When the (010) face of monoclinic dicopper tin trisulfide (11.4 Å slab) is calculated with SCAN, the ionization energy is 5.09 eV. As measured, Cu2SnS3 (Cc) has an ionisation energy of 5.18 eV (powder, photoemission yield spectroscopy).